formula; space group; system; method; remark; result; measured
lacunar spinel Mo4AlS8; F-43m; (001)-plane biaxial strain: +1.5%; DFT-PBEsol; -; "largest spin moment on one atom 0.111 μB; energy relative to the unstrained cell 3.528 meV/atom; mean in-plane stress, positive in tension 2.260 GPa"; -
tau-Ti3Co20B6; -; -; DFT-PBE; -; largest spin moment on one atom 1.080 μB; -
LaCoIn2; Cmcm; -; DFT-PBE; -; largest spin moment on one atom 0.260 μB; -
Pb2NiWO6; Fm-3m; -1% uniaxial strain along [001]; DFT-PBEsol; -; "largest spin moment on one atom 1.585 μB; energy relative to the unstrained cell 0.701 meV/atom; uniaxial stress, positive in tension -1.676 GPa"; -
AgCrS2; R3m; +2% uniaxial strain along [0001], other dimensions held; DFT (r2SCAN); -; "largest spin moment on one atom 3.049 μB; energy relative to the unstrained cell 3.782 meV/atom; uniaxial stress, positive in tension 3.343 GPa"; AgCrS2 (R3m): ordered moment = 2.66 μB (for Cr, at 1.5 K, by neutron diffraction, on a powder)
Ni2Mn5VO12; C2/m; -; PBE+U; -; largest spin moment on one atom 4.070 μB; -
FeZnAsCl; Cm; (001)-plane biaxial strain: -1.2%; DFT (LDA); -; largest spin moment on one atom 3.140 μB; -
WVO4; Cmmm; -; DFT-PBE; doubtful; largest spin moment on one atom 1.674 μB; -
VTe2; -; free-standing 2D crystal, uniaxial ΔL/L0 = +2.25% along the in-plane direction orthogonal to a shortest lattice vector; DFT-PBE; -; "largest spin moment on one atom 1.072 μB; energy relative to the unstrained cell 2.254 meV/atom; uniaxial stress, positive in tension 0.752 N/m"; -
Zr2CoSn4; Cmcm; -; DFT-PBE; -; largest spin moment on one atom 0.720 μB; -
rhombohedral NdOF; R-3m; -; DFT-PBEsol; -; largest spin moment on one atom 2.831 μB; -
MnV2As2O10; Fdd2; -; DFT (r2SCAN); -; largest spin moment on one atom 4.630 μB; -
Sr2NiTl2O6; I4/mmm; -; DFT (r2SCAN); -; largest spin moment on one atom 0.060 μB; -
ScBi2FeO6; R3; (0001)-plane biaxial strain: +2%; DFT-PBEsol; not the ground state; "largest spin moment on one atom 3.690 μB; energy relative to the unstrained cell 9.052 meV/atom; mean in-plane stress, positive in tension 5.478 GPa"; -
Li5Fe2Ir2O10; C2; -; DFT (r2SCAN); -; largest spin moment on one atom 4.020 μB; -
LiBiV2O7; P21; -; PBE+U; -; largest spin moment on one atom 0.000 μB; -
ScFe4Al4Sn4; Fmm2; -; DFT-PBE; -; largest spin moment on one atom 1.650 μB; -
VW2NbS8; Pmm2; under uniaxial strain of +2% in the [100] direction, other dimensions fixed; PBE+D3(BJ); doubtful; largest spin moment on one atom 0.853 μB; -
Zr2VRu3Si3; Amm2; +4.5% uniaxial strain along [001]; DFT-PBEsol; doubtful; largest spin moment on one atom 0.137 μB; -
MgCuMn4O8; F-43m; -; DFT-PBE; -; largest spin moment on one atom 2.166 μB; -
HfTaTi2O8; Cmmm; -; DFT-PBE; -; largest spin moment on one atom 0.353 μB; -
Gd3Ni6Si2; Im-3m; -; PBE+U; -; largest spin moment on one atom 6.920 μB; -
VFeP2S6; C2; under 4 GPa pressure; DFT-PBE; -; largest spin moment on one atom 2.893 μB; -
V2S3Te; P3m1; lattice fixed to that of Mo2S3Te; HSEsol; -; largest spin moment on one atom 1.125 μB; -